Ag2ZnPbTe4 in I-42m, at 1 GPa by r2SCAN => change in volume -2.244 %
Nb3W5 in Im-3m, on the lattice of V3W5 by r2SCAN => lowest optical phonon at the zone centre (negative if imaginary) 167.4 cm⁻¹
ordered Pb2CdSe0.5Te2.5 in P3m1 by PET-OMat-S (machine-learned potential) => lowest optical phonon at the zone centre (negative if imaginary) 10.12 cm⁻¹
Be2Si2BiSb3 in C2 by PBEsol => theoretical band gap 0.3 eV
BaPbF6 in R-3 by PBEsol+D3 (remark: doubtful) => hole mass (harmonic mean over directions) 5.805 m_e
ordered Al2CS0.5Se0.5 in I-4, +1.8% shear strain between [100] and [001] by GW (G0W0 from r2SCAN) => theoretical smallest direct gap 2.438 eV
ordered Mg0.75Hg0.25O in Cmmm by r2SCAN => density 6.525 g/cm³, mean distance to the nearest neighbour 2.138 Å, lattice constant a 6.297 Å, lattice constant b 8.806 Å, lattice constant c 3.098 Å, mean distance from the Hg site to its 6 nearest neighbours 2.347 Å
LaRh2B2N in I4/mmm by LDA => density of states within about 0.2 eV of the Fermi level 0.173 states/eV per atom
Fr2WOCl5 in I4mm by HSE06 => theoretical band gap 0.0 eV
Sc2TiN2 in Immm by HISS => density of states within about 0.2 eV of the Fermi level 0.412 states/eV per atom
GaAlPN in Pmm2 by r2SCAN => density 3.891 g/cm³, mean distance to the nearest neighbour 2.066 Å, lattice constant a 3.485 Å, lattice constant b 3.540 Å, lattice constant c 4.902 Å, mean distance from the N site to its 4 nearest neighbours 2.017 Å
TaCu3 in P4/mmm by BEEF-vdW => formation energy 0.1 eV/atom
ZrRuTe in F-43m, +1.6% uniaxial strain along [111] by WC => volume 21 Å³/atom
SrNiGa3 in I4mm by r2SCAN => resistivity from phonons at 300 K (in the basal plane) 17.93 μΩ cm, resistivity from phonons at 300 K (along c) 21.34 μΩ cm, electron-phonon coupling constant λ 0.495, electrons' mean free path at 300 K 6.706 nm
FeAlGa in Fdd2 by SOGGA => shear modulus (Hill average) 92.79 GPa, Young's modulus (Hill average) 234.2 GPa, highest zone-centre vibration of the computed cell 419.7 cm⁻¹, energy of mixing from FeAl2 and FeGa2 in the Fddd structure -26.02 meV/atom, Poisson's ratio (Hill average) 0.262, longitudinal speed of sound in a polycrystal 6.514 km/s
HgCd2S3 in I-4m2 by PET-OMAD-S (machine-learned potential) (remark: without LO-TO splitting) => highest zone-center phonon 279 cm-1
TiCu2Ga in P4/mmm by HSE06 (remark: doubtful: it relaxed to a cell whose proportions differ from the given one's by over 8%) => lowest optical phonon at the zone centre (negative if imaginary) 109.2 cm⁻¹
ordered CdSe0.6Te0.4 in Imm2 by HSE06 => lattice constant a 4.463 Å, lattice constant b 22.35 Å, lattice constant c 6.294 Å, density 5.578 g/cm³, mean distance to the nearest neighbour 2.695 Å
ZrN in P63/mmc by PET-OMAD-S (machine-learned potential) => bulk modulus 225 GPa [experiment: ZrN (Fm-3m): bulk modulus 216 GPa (single crystal, from measured single-crystal elastic constants)]
AlB2As3 in I-4m2, at 10 GPa by PBEsol => lowest optical phonon at the zone centre (negative if imaginary) 83.71 cm⁻¹
AgAuCd2Ga2Te6 in P1 by WC => theoretical band gap 0.0 eV
InGa5P3Sb3 in P3m1 by HSE06 (remark: without LO-TO splitting) => highest zone-center phonon 361 cm-1
SrPtAs in P63/mmc by OFR2 => density of states within about 0.2 eV of the Fermi level 0.634 states/eV per atom
Ba2Li3Al in Cm by HSE06 (remark: doubtful: it includes the strain energy of another functional's geometry) => formation energy 0.0 eV/atom